Computed values

At the DFT (LDA) level, Pb₂SnI₆ in P3m1 shows a hole effective mass m_h* harmonically averaged over directions of 0.965 m_0.
According to DFT (LDA), Nb₅CN₄ in R-3m has a mean atomic volume of 11 Å³/atom.
At the PET-OMat-S (machine-learned potential) level, Fe₂Co₃Au₃ in Pmmm shows a mean atomic volume of 14 Å³/atom.
According to PET-MAD-S 1.6 (machine-learned potential), AuZnGaAs₂ in P2/m (remark: doubtful: it relaxed to a cell whose proportions differ from the given one's by over 8%; without LO-TO splitting) has a highest phonon wavenumber at q = 0 (without LO–TO splitting) of 185 cm-1.
At the DFT-PBE level, a two-dimensional (2D) nanosheet of tungsten(IV) telluride shows an ionization potential (IP) of 4.6 eV.
At the DFT-PBEsol level, Sr2ZrTiO6 in Amm2 shows a mean atomic volume of 13 Å³/atom.
According to PBE+D3, Li3AgCl3Br in I4mm (-1% uniaxial strain along [110]) has an energy difference ΔE with respect to the unstrained lattice of 0.261 meV per atom and an axial stress under uniaxial loading (tensile positive) of -0.424 GPa.
At the MACE-MPA-0 (machine-learned potential) level, lithium hexafluoromanganate(IV) in P4₂/mnm (-0.8% (001) biaxial strain) shows an energy difference ΔE with respect to the unstrained lattice of 0.464 meV per atom and a mean in-plane stress (negative in compression) of -0.862 GPa.
According to DFT-PBEsol, B2 NiAl in Pm-3m (+1.6% biaxial strain in the (110) plane) has an electronic density of states near the Fermi level (within about 0.2 eV) of 0.418 states/eV per atom, an average Fermi velocity of 7.296 10⁵ m/s, an energy difference ΔE with respect to the unstrained lattice of 5.936 meV per atom and a mean in-plane stress (negative in compression) of 5.027 GPa.
According to DFT-PBEsol, InAlO₃ in C2/m (uniaxial [001] strain of +4.5%) has a lattice parameter a of 12.66 Å, a unit-cell parameter b of 3.153 Å, a c of 6.191 Å, a crystallographic density D_x of 5.240 g/cm^3, an average nearest-neighbour interatomic distance of 1.862 Å and a min. Al–1NN distance of 1.779 Å.
At the DFT (LDA) level, GePN3 in Amm2 shows an E_f of -0.5 eV/atom.
At the DFT-PBEsol level, Ga₂AlN₃ in P3m1 (at 8 GPa) shows a ΔV/V_0 of -3.745 %.
According to DFT-PBE, SiSn in P6₃/mmc (remark: doubtful) has a ΔE relative to Cm of 64.28 meV per atom.
According to DFT-PBEsol, Al2O3 in R3m has a ΔE relative to R-3c of 108.7 meV per atom.
At the DFT-PBEsol level, NaCl-type ytterbium(II) selenide (+3% (001) biaxial strain) shows a crystallographic density D_x of 8.159 g/cm^3 and an average nearest-neighbour interatomic distance of 2.880 Å.
According to GFN1-xTB (tight binding), MnP-type NiSi in Pnma (-0.5% biaxial strain in the (100) plane) (remark: doubtful: it relaxed to a cell whose proportions differ from the given one's by over 8%) has an energy difference ΔE with respect to the unstrained lattice of 0.128 meV per atom and a mean in-plane stress (negative in compression) of -0.569 GPa.
According to RPBE, Ga3AlN4 in P-43m (+1.6% biaxial strain in the (001) plane) has a mean atomic volume of 12 Å³/atom.
At the PET-MAD-S 1.6 (machine-learned potential) level, Sc₄N₃F₃ in C2 (uniaxial [100] strain of +1%) shows an energy difference ΔE with respect to the unstrained lattice of 0.436 meV per atom and an axial stress under uniaxial loading (tensile positive) of 1.111 GPa.
At the DFT (LDA) level, zirconium disulphide in P-3m1 (using the TiS₂ cell parameters) shows an electronic density of states near the Fermi level (within about 0.2 eV) of 0.162 states/eV per atom and an average Fermi velocity of 4.796 10⁵ m/s.
According to rigid-ion Morse (force field), tetragonal CaTiO3 in I4/mcm (+1% biaxial strain in the (001) plane) has an energy difference ΔE with respect to the unstrained lattice of 1.884 meV per atom and a mean in-plane stress (negative in compression) of 2.649 GPa.
At the MACE-MPA-0 (machine-learned potential) level, HfSnSe₄ in P-4m2 shows a mean atomic volume of 26 Å³/atom.
According to rSCAN, a two-dimensional (2D) nanosheet of Pt₃Te₂ has a workfunction of 4.1 eV.
At the DFT-PBE level, MnFeAuAl in F-43m (remark: doubtful: it includes the strain energy of another functional's geometry) shows an E_f of -0.1 eV/atom.
At the GW (G₀W₀@PBE) level, zinc-blende SiGe in F-43m shows a calculated smallest direct gap of 2.472 eV.
At the PBE+D3(BJ)-ATM level, ZrTiS₂Se₂ in P3m1 (-1.5% (0001) biaxial strain) shows an energy difference ΔE with respect to the unstrained lattice of 3.888 meV per atom and a mean in-plane stress (negative in compression) of -1.909 GPa.
According to DFT-PBEsol, IrAl₃ in C2/m has an electronic density of states near the Fermi level (within about 0.2 eV) of 0.309 states/eV per atom.
At the HSE06@PBE level, barium indium oxide in Ima2 shows a calculated smallest direct gap of 2.253 eV. As measured, it has an optical gap of 2.94 eV (at an unstated temperature, by diffuse reflectance spectroscopy, on a polycrystal).
At the DFT-r2SCAN level, alpha-germanium(II) sulfide shows a calculated electronic band gap of 1.5 eV. Measurements on it find a band gap of 1.69 eV (orthorhombic layered, 80 K, optical absorption).
According to MACE-MPA-0 (machine-learned potential), Pb₂CuTlO₅ in P4/mmm has a mean atomic volume of 14 Å³/atom.
At the DFT-PBE level, hafnium titanate in P-3m1 shows an electron band mass of 1.21 m_0.
At the MACE-MPA-0 (machine-learned potential) level, VTaNbC₃ in P3m1 shows a G_VRH of 189.3 GPa, a Young's modulus E in the Hill approximation of 473.6 GPa, a C11 of 565.1 GPa, a C12 of 178.9 GPa, a C13 of 215.7 GPa and a C33 of 502.1 GPa.
At the WC level, Mn₂CoFe in P4/mmm shows an electronic density of states near the Fermi level (within about 0.2 eV) of 0.992 states/eV per atom, an average Fermi velocity of 2.271 10⁵ m/s, a degree of spin polarisation around E_F of 81.34 % and a highest spin magnetic moment among all atomic sites of 2.585 μ_B.